First-principles data

[DFT-HSE06] rhombohedral Ba4N2FCl (R-3m, rhombohedral): heat of formation = -1.59 eV per atom
[SevenNet-0 (machine-learned potential)] tetragonal CaMgPt2Al (I-4m2, tetragonal): heat of formation = -0.92 eV per atom
[r2SCAN+SOC] orthorhombic MgYZn4 (Immm, orthorhombic): electronic density of states near the Fermi level (within about 0.2 eV) = 0.396 states/eV per atom
[DFT-PBEsol] Hf2InC (R3m): frequency of the lowest Γ-point optical mode (negative values denote imaginary frequencies) = 76.48 cm-1
[rev-vdW-DF2] skippenite (Bi2Se2Te) (R-3m, rhombohedral), P = 1.5 GPa: calculated bandgap energy = 0.47 eV; vs experimental value: Bi2Se2Te (alloy, R-3m) at ambient pressure: band gap 0.25 eV (ARPES at 10-80 K)
[PBEsol+D3(BJ)] orthorhombic ordered ZnTe0.2Se0.8 (Immm, orthorhombic): electronic density of states near the Fermi level (within about 0.2 eV) = 0.255 states/eV per atom
[SOGGA11] Ti2CuAl (P4/mmm) (remark: without LO-TO splitting): highest phonon wavenumber at q = 0 (without LO–TO splitting) = 330 cm-1
[r2SCAN+D3(BJ)] trigonal ZrSnTe4 (P3m1, trigonal): frequency of the lowest Γ-point optical mode (negative values denote imaginary frequencies) = 16.92 cm-1
[vdW-DF3-opt2] GaAl2Bi3 (Pmn21) (remark: doubtful: it includes the strain energy of another functional's geometry): heat of formation = 0.06 eV per atom
[optPBE-vdW] Ge3Sb2Se2Te4 (R3m): heat of formation = -0.12 eV per atom
[DFT-PBEsol] InPt2Te3 (P-3m1): K_0 = 73 GPa
[DFT-r2SCAN] BeZnSeTe (Pmm2): V/N = 22.7 Å3/atom
[DFT-PBEsol] trigonal Ti4V2CN5 (P3m1, trigonal): room-temperature resistivity = 57.4 μΩ cm
[DFT-PBEsol] tetragonal WPd2Ag (P4/mmm, tetragonal): frequency of the lowest Γ-point optical mode (negative values denote imaginary frequencies) = 92.43 cm-1, phonon resistivity ρ_ph perpendicular to c at T = 300 K = 8.593 μΩ cm, phonon contribution to the c-axis resistivity at 300 K = 11.04 μΩ cm, electron-phonon coupling constant λ = 0.307, conduction-electron mean free path at 300 K = 13.51 nm
[DFT-PBEsol] tetragonal NiInAs (P4/nmm, tetragonal) (remark: without LO-TO splitting): highest phonon wavenumber at q = 0 (without LO–TO splitting) = 209 cm-1
[SOGGA] monoclinic SrMgAg2AlIn (C2/m, monoclinic): V/N = 22.8 Å3/atom
[DFT-PBEsol] tetragonal Al4CO4 (I-4, tetragonal): static k value = 6.7
[TASK] monoclinic Al4NPSb2 (Pm, monoclinic): electronic density of states near the Fermi level (within about 0.2 eV) = 0.057 states/eV per atom
[DFT-PBEsol] ZnZrO3 (R3c): static k value = 33.3
[DFT-PBEsol] triclinic Gd3CuO6 (P-1, triclinic) (remark: without LO-TO splitting): highest phonon wavenumber at q = 0 (without LO–TO splitting) = 625 cm-1
[r2SCAN0] tetragonal MgLi2SiTe4 (I-42m, tetragonal), under uniaxial strain of -1% in the [100] direction: calculated minimum vertical band gap = 3.104 eV
[DFT-HSE06] cubic TaMn4Rh (F-43m, cubic): V/N = 11.9 Å3/atom
[DFT-r2SCAN] Cd8S6SeTe (R3m), +2% uniaxial strain along [0001], other dimensions held: E_strain = 2.945 meV atom⁻¹, axial stress under uniaxial loading (tensile positive) = 1.747 GPa
[DFT (LDA)] trigonal HfTi3Si2C6 (P3m1, trigonal), (0001)-plane biaxial strain: +0.75%: calculated bandgap energy = 0.73 eV